How well do first-principles methods describe C4H10NO5P (P-1)?

Volume
- calculated, r2SCAN+rVV10: 8.63 Å³/atom
- lab: 9.61 Å³/atom (293 K, diffraction)